Task: estimate the GW (G0W0 from r²SCAN) result for orthorhombic Al$_{2}$GaBAs$_{4}$ [#25].
Answer: theoretical band gap 1.43 eV

Q: What does vdW-DF2 give for monoclinic HfVSe$_{4}$ [#10]?
A: The formation energy is -0.96 eV/atom.

Task: estimate the optB88-vdW result for monoclinic CaZnSi [#12] (on the lattice of CaZnAl).
Answer: density of states within about 0.2 eV of the Fermi level 0.305 states/eV per atom

Experiment gives unstrained AlN (P63mc) a volume of 10.43 Å³/atom (diffraction).
Q: What does PBEsol give for wurtzite AlN [P63mc] (+1% uniaxial strain along [0001])?
A: The volume is 10.5 Å³/atom.

Q: What does rVV10 give for rhombohedral CaGe$_{2}$Br$_{6}$ [#166]?
A: The volume is 30.7 Å³/atom.

Task: estimate the MACE-MPA-0 (machine-learned potential) result for rhombohedral Ca$_{2}$CuZn$_{3}$ [#166] (remark: without LO-TO splitting).
Answer: highest zone-center phonon 172 cm-1

Q: What does LAK give for rhombohedral ordered Mg$_{0.5}$Cd$_{0.5}$S [#160]?
A: The energy relative to the P-4m2 structure is 6.69 meV/atom.

Q: What does PBEsol give for hexagonal Nb$_{5}$In [#189]?
A: The theoretical band gap is 0.00 eV.

Task: estimate the r²SCAN+D3(BJ)-ATM result for monoclinic Rb$_{3}$Sc$_{3}$TeSe$_{5}$ [#8].
Answer: theoretical band gap 1.60 eV

In experiments on Mg0.5Zn0.5O (alloy), the band gap is 4.5 eV (film, metastable solid solution).
Task: estimate the HSE06 result for rhombohedral ordered Mg$_{0.5}$Zn$_{0.5}$O [#160] (-1% biaxial strain in the (0001) plane).
Answer: theoretical band gap 3.20 eV

Task: estimate the PET-MAD-S 1.6 (machine-learned potential) result for cubic Cs$_{2}$RbWCl$_{6}$ [#225].
Answer: volume 32.9 Å³/atom

Q: What does optB88-vdW give for rhombohedral CsLi$_{2}$SbBr$_{6}$ [#148]?
A: The bulk modulus is 17 GPa.